DFT results

Nb3V3Fe2 in Fmmm, #69, Fmmm atomic arrangement with 50% mixed pairs by PET-OMat-S (machine-learned potential) -> volume 15 Å³/atom
C6H6N2O4S in Cc, #9, pressurized to 4.5 GPa by r²SCAN+D3(BJ) -> volume 9 Å³/atom; vs expt.: C6H6N2O4S (Cc) at ambient pressure: volume = 10.65 Å³/atom (291 K, diffraction)
CoCuAl in F-43m by EAM (force field) -> volume 15 Å³/atom
ordered Al0.5Ga0.5Br3 in Fm-3m, #225 by r2SCAN -> volume 33 Å³/atom
Sr2SnS3 in C2/m, #12 by SevenNet-l3i5 (machine-learned potential) -> volume 27 Å³/atom
Zr3Ti3Sn2Si in P-62m by HSE06 -> volume 20 Å³/atom
ordered Hf2.5Zr0.5Se4 in P1, #1 by PBEsol -> volume 21 Å³/atom
Nb3MoRu2 in P4/mmm, #123, uniaxially strained by -0.75% along [001] by MS0 -> volume 16 Å³/atom
BiNi2GaO6 in R3, -1.2% biaxial strain in the (11-20) plane by MACE-MPA-0 (machine-learned potential) -> volume 11 Å³/atom
TaMo15 in Pm-3m, #221, (001) biaxial strain, ε = +0.5% by r2SCAN -> volume 16 Å³/atom
Ti2WB2 in P4/mbm, #127 by vdW-DF2 -> volume 12 Å³/atom
CdAsP in C2 by PBEsol -> volume 21 Å³/atom
MgTiFe4 in F-43m, #216 by PBEsol (remark: doubtful) -> volume 12 Å³/atom
Sr2LuInTe4 in P2/m, #10 by PET-MAD-S 1.6 (machine-learned potential) -> volume 34 Å³/atom
Pt5InGe in P4/mmm, #123 by PBEsol -> volume 16 Å³/atom
Mg2Ir4InGe3 in P-4m2 by PET-OMat-S (machine-learned potential) -> volume 18 Å³/atom
C14N2H6SeO in P1, #1 by HSE06+D3(BJ) -> volume 10 Å³/atom
Nb2MoO8 in Cmm2, #35, pressurized to 5 GPa by PBEsol -> volume 13 Å³/atom
ZrSnSe2Te2 in P-3m1, #164 by rev-vdW-DF2 -> volume 29 Å³/atom
lutetium oxysulfide (Lu2O2S) in P-3m1, #164 by r²SCAN+D4 -> volume 15 Å³/atom
Heusler Ni2CuSn by r²SCAN+rVV10 -> volume 13 Å³/atom; vs expt.: volume = 13.05 Å³/atom (diffraction)
ordered Mg0.5Hg0.25Zn0.25S in R3m, #160, R3m atomic arrangement with 20% mixed pairs by PET-OMat-S (machine-learned potential) -> volume 23 Å³/atom
Mg2SnO4 in I-42d by PBEsol -> volume 13 Å³/atom
Pd2Ni in I4/mmm, #139, collinear AFM, moments changing sign from one (001) plane to the next by r2SCAN -> volume 14 Å³/atom